First-principles data

Compound & Space group & Case & Method & Volume per atom [Å^3/atom] & observed \\
\hline
Hf2Ti2GeSi & P4mm & - & vdW-DF-cx & 17 & - \\
tetragonal SiS2 & I-42d & +0.8% biaxial strain in the (001) plane & LDA & 21 & unstrained SiS2 (I-42d): volume 21.34 Å³/atom (diffraction) \\
Zr2InN & R3m & - & MS-B86bl & 17 & - \\
monoclinic YScO4 & No. 8 & at 9 GPa & vdW-DF-C09 & 11 & - \\
ZrGeSiN4 & Imma & - & r2SCAN & 11 & - \\
rhombohedral Ta3Mo3Sb2 & No. 155 & - & PET-OMat-S (machine-learned potential) & 18 & - \\
tetragonal Cd2GeSiBi4 & No. 82 & at 3 GPa & PBEsol & 32 & - \\
C38-type MnAlGe & - & - & r2SCAN & 15 & volume 15.15 Å³/atom (diffraction) \\